DFT results

α-PbO (P4/nmm), -1.5% biaxial strain in the (110) plane by rVV10 -> volume 20.2 Å³ per atom [experiment: unstrained PbO (P4/nmm): volume 19.63 Å³/atom (78 K, diffraction)]
InAlS3 (Cmc21) by SevenNet-l3i5+D3(BJ) (machine-learned potential) -> volume 22.1 Å³ per atom
Cr3Si-type Mo3Sn, biaxially strained by -3% in the (001) plane by DFT (PBEsol) -> volume 15.6 Å³ per atom
ZnScIrPt (F-43m) by DFT (PBEsol) -> volume 15.0 Å³ per atom